* wurtzite InP (P63mc), -0.8% uniaxial strain along [1-100]: HSE06@PBE computed electronic band gap 1.40 eV; vs experiment: InP (P63mc): band gap 1.42 eV (nanostructure, 300 K, photoluminescence)
* PdTe₂ (P-3m1, trigonal), -1% uniaxial deformation along [1-100]: GGA-PBEsol mean transverse strain ε_trans 0.381 %
* ordered Hf₀.₂₅Ti₀.₇₅O₂ (C222, orthorhombic), (100) in-plane biaxial strain of +3%: CHGNet 0.3.0 (machine-learned potential) cell volume per atom 12.6 A^3/atom
* ordered In₀.₈Ga₀.₂P₀.₆As₀.₄ (R3m, rhombohedral), (0001) in-plane biaxial strain of +2.4%: PBE+D3 E(ε) − E(0) 11.10 meV/atom, average of the two in-plane principal stresses (tension taken as positive) 2.695 GPa
* ordered SnS₁.₅Se₀.₅ (Imm2, orthorhombic), +2.4% uniaxial deformation along [100]: GGA-PBEsol (remark: doubtful) directional harmonic mean hole mass ⟨1/m_h*⟩⁻¹ 1.249 m_0
* CaCeCuO₄ (Aem2, orthorhombic), (001) in-plane biaxial strain of +0.5%: DFT-LDA electronic DOS in a window of about ±0.4 eV centered on the Fermi energy 0.354 states/eV per atom, E(ε) − E(0) 0.339 meV/atom, average of the two in-plane principal stresses (tension taken as positive) 1.129 GPa
* GeBi₂Sb₂Te₇ (P3m1, trigonal), (0001) in-plane biaxial strain of -1.6%: rev-vdW-DF2 (remark: doubtful) electron band mass 0.11 m_0
* Ga₅AlP₃Sb₃ (P3m1, trigonal): DFT-LDA (remark: doubtful: it includes the strain energy of another functional's geometry) formation energy per atom -0.19 eV per atom
* demicheleite-(Br) (BiSBr): PBE+D3(BJ) distance from bromine to the furthest atom in its first coordination sphere 3.044 angstrom
* Pb₂TiSnO₆ (Pmm2, orthorhombic), under +5.4% shear between [010] and [001]: LDA+U (remark: doubtful) directional harmonic mean hole mass ⟨1/m_h*⟩⁻¹ 0.706 m_0
* NaMgAlO₃ (C2/c, monoclinic): GGA-PBEsol cell volume per atom 11.3 A^3/atom
* ordered In₀.₇₅Ga₀.₂₅As (R3m, rhombohedral): GGA-PBEsol formation energy per atom -0.21 eV per atom
* AuHgPb₈ (C222, orthorhombic): SevenNet-l3i5 (machine-learned potential) (remark: without LO-TO splitting) highest Γ-point phonon frequency 84 cm^-1
* ordered Si₀.₅Ge₀.₂₅Sn₀.₂₅ (P-4m2, tetragonal): revPBE cell volume per atom 25.6 A^3/atom
* Ni: DFT-LDA elastic modulus C12 215.0 GPa, elastic modulus C44 159.9 GPa, maximum atom-resolved spin moment 0.589 μ_B; vs experiment: C12 150 GPa (fcc, single crystal), C44 124 GPa (298 K), ordered moment 0.62 μB (for Ni, neutron scattering)
* cubic BaCl₂ (Fm-3m, cubic), -1.5% uniaxial deformation along [001]: GGA-PBE (remark: without LO-TO splitting) highest Γ-point phonon frequency 161 cm^-1
* TlAlNP (R3m, rhombohedral): PET-OMAD-S (machine-learned potential) (remark: without LO-TO splitting) highest Γ-point phonon frequency 747 cm^-1
* Cu3Ag3Sn2 (Pmm2): MACE-MPA-0 (machine-learned potential) incompressibility 79 GPa
* PtNiSi₂ (Pmn2₁, orthorhombic), (010) in-plane biaxial strain of -3.6%: GGA-PBE cell volume per atom 13.4 A^3/atom
* Na₃Fe₂NiO₆ (C2/m, monoclinic): PBE+U net spin moment 0.92 μB per atom
* zinc-blende CuCl (F-43m, cubic), initial symmetry R3m: PBEsol+D3 computed electronic band gap 0.25 eV; vs experiment: band gap 3.4 eV
* Zn3P2 (Pn-3m): rSCAN (remark: doubtful: it includes the strain energy of another functional's geometry) formation energy per atom -0.07 eV per atom; vs experiment: Zn3P2 (P42/nmc): formation enthalpy -160 kJ/mol (298 K, thermochemical tables)
* Li3Hg (Fm-3m): GGA-PBEsol D_calc 5.492 g/cm³
* GaS, 2D slab: GGA-PBE ionization potential 6.22 eV
* KBaI₃ (P4/mbm, tetragonal): PW91 elastic modulus C33 37.05 GPa, elastic modulus C44 2.32 GPa, ν_VRH 0.379
* ScTa3Fe8 (P3m1), no spin: GGA-PBE (remark: doubtful) electronic DOS in a window of about ±0.4 eV centered on the Fermi energy 1.469 states/eV per atom, E − E_FM (reference started ferromagnetic) 53.40 meV per Fe atom
* In4Se3S (R3m), at 4 GPa: DFT-LDA electron band mass 0.06 m_0
* Ge₇C (P3m1, trigonal): SevenNet-0 (machine-learned potential) (remark: doubtful: it relaxed to a cell whose proportions differ from the given one's by over 8%; without LO-TO splitting) highest Γ-point phonon frequency 537 cm^-1
* ordered Sn₀.₅Si₀.₅O₂ (P2, monoclinic): MACE-MPA-0 (machine-learned potential) modulus of rigidity (Hill average) 19.11 GPa, VRH-averaged elastic modulus E 48.44 GPa
* ordered AgAsS₁.₅Te₁.₅ (Cm, monoclinic): MACE-MPA-0 (machine-learned potential) cell volume per atom 28.3 A^3/atom
* PbHgTe₂ (R-3m, rhombohedral), at 4 GPa: GGA-PBE electronic DOS in a window of about ±0.2 eV centered on the Fermi energy 0.346 states/eV per atom, average Fermi velocity 7.093 10⁵ m/s
* beta-GaSe (P6₃/mmc, hexagonal): r2SCAN+D3(BJ) (remark: without LO-TO splitting) highest Γ-point phonon frequency 318 cm^-1; vs experiment: highest zone-centre phonon 306.4 cm⁻¹ (hexagonal layered (beta), single crystal, Raman scattering)